compound; space group; case; theory; remark; result; measured
TiSi2C3; Imm2; -; HSE03; -; theoretical smallest direct gap 1.683 eV; -
huanzalaite (MgWO4); -; selenium replacing tungsten, substitution level 1/8; HSE; -; substitution energy 7.3 eV; -
MgCd4Te5; R3m; (11-20) surface, 6.9 Å film; GGA-PBEsol; -; ionization potential 5.3 eV; -
InGaAlAs3; P3m1; -; PET-MAD-S 1.6 (machine-learned potential); without LO-TO splitting; highest zone-center phonon 362 cm-1; -
MgAs2P2; P21/c; -; PET-OMat-S (machine-learned potential); -; "shear modulus (Hill average) 25.07 GPa; Young's modulus (Hill average) 64.06 GPa; highest zone-centre vibration of the computed cell 414.8 cm⁻¹; energy of mixing from MgP4 and MgAs4 in the P21/c structure 37.79 meV/atom; Poisson's ratio (Hill average) 0.278; longitudinal speed of sound in a polycrystal 4.782 km/s"; -
La3Y2ScTe6; P-1; iodine replacing tellurium (next to 3 La, 1 Sc and 2 Y), substitution level 1/18; GGA-PBEsol; -; density of states within about 0.4 eV of the Fermi level 0.684 states/eV per atom; -
TiHf2TaSe8; P2/m; Bi substituting for Hf (site 1 of 2), 1 in 4; rVV10; -; substitution energy 4.1 eV; -
Zr3CoRh2Cu3Si6; F222; -; BEEF-vdW; doubtful: it includes the strain energy of another functional's geometry; energy of mixing from ZrRhCuSi2 and ZrCoCuSi2 in the I-4m2 structure 2.687 meV/atom; -
Ti23SbAl8C16; P3m1; -; r²SCAN; -; "lattice constant a 6.150 Å; lattice constant c 18.68 Å"; -
AgNi2GaF8; Cmmm; (100)-oriented surface, film 10.0 angstroms in thickness; r2SCAN+rVV10; -; electron affinity 5.4 eV; -
NiAl2; I4/mmm; silicon replacing aluminum (10-fold site), substitution level 1/20; HSE; -; substitution energy 0.0 eV; -
Rb2ReCl6; Fm-3m; (111) surface, 23.0 Å film; HSEsol; not the ground state; ionization potential 6.5 eV; -
RbK3Na2As2; P3m1; (11-20)-oriented surface, film 5.3 angstroms in thickness; LDA; doubtful: it includes the strain energy of another functional's geometry; surface energy 0.3 J/m2; -
MgZn2O3; P-3m1; -; LDA; -; theoretical band gap 1.9 eV; MgZn2O3 (alloy, P63mc): band gap 3.99 eV (film, optical transmission)
cryolite (Na3AlF6); -; neutral fluorine vacancy (site 1 of 3), 40-atom simulation cell; r²SCAN; -; "net spin moment of the cell 1 μB; largest spin moment on one atom 0.057 μB"; -
BaAlSiF; P4/nmm; (100)-oriented surface, film 16.8 angstroms in thickness; LDA; doubtful; work function 3.4 eV; -
BaLa5Sb6; C2/m; -; MACE-MPA-0 (machine-learned potential); without LO-TO splitting; highest zone-center phonon 132 cm-1; -
Sb2Se3; P21/c; two-dimensional structure, number of layers: 2; HSE06+D3(BJ); -; theoretical smallest direct gap 1.721 eV; bulk Sb2Se3 (phase not stated): smallest direct gap 1.17 eV (polycrystal, stoichiometric)
WTe2; P-6m2; sheet, 2 layers; HISS; -; electron effective mass 0.26 m_e; -
YAuAl; Pnma; -; v2-sregTM; -; density of states within about 0.4 eV of the Fermi level 0.527 states/eV per atom; -
hexagonal TiB2; -; oxygen replacing boron, substitution level 1/16; OFR2; -; density of states within about 0.4 eV of the Fermi level 0.257 states/eV per atom; -
L12 Pd3Sn; Pm-3m; lutetium replacing tin, with 25% lutetium; LDA; -; theoretical gap between filled and empty levels 0.000 eV; -
AlB3N2P2; Cm; two-dimensional structure, number of layers: 2; rev-vdW-DF2; -; theoretical smallest direct gap 2.097 eV; -
In5AlAs6; Pm; -; GGA-PBEsol; -; theoretical gap between filled and empty levels 0.021 eV; -
Ba3SrO8; Fmmm; -; HSE; -; volume 17 Å³/atom; -
Ba4NaAgLi2Te4F4; I-42m; -; HSE; -; energy of mixing from Ba2AgLiTe2F2 and Ba2NaLiTe2F2 in the P-4m2 structure 1.751 meV/atom; -
AgAl; I4mm; neutral Ag vacancy (site 4 of 4), 24-atom cell; r2SCAN+D3(BJ); -; density of states within about 0.4 eV of the Fermi level 0.351 states/eV per atom; -
Cs3FeBr5; I4/mcm; gallium replacing iron, substitution level 1/4; GGA-PBEsol; -; "net spin moment of the cell 11 μB; largest spin moment on one atom 3.176 μB"; -
MnFe2F8; I-42m; (101)-oriented surface, film 8.7 angstroms in thickness; LDA+U; "not the ground state; doubtful: it includes the strain energy of another functional's geometry"; surface energy 0.7 J/m2; -
Ca4BiTe2Br; I4/mmm; (100) surface, 6.3 Å film; HISS+SOC; doubtful: it includes the strain energy of another functional's geometry; surface energy 0.3 J/m2; -
Hf2TiVO8; Pmmm; tantalum replacing hafnium (site 1 of 2), substitution level 1/6; HSE; -; "density of states within about 0.4 eV of the Fermi level 0.000 states/eV per atom; net spin moment of the cell 4 μB; largest spin moment on one atom 1.520 μB"; -
LuCuSi; P63/mmc; calcium replacing lutetium, substitution level 1/8; r2SCAN+SOC; doubtful: it includes the strain energy of another functional's geometry; substitution energy 0.7 eV; -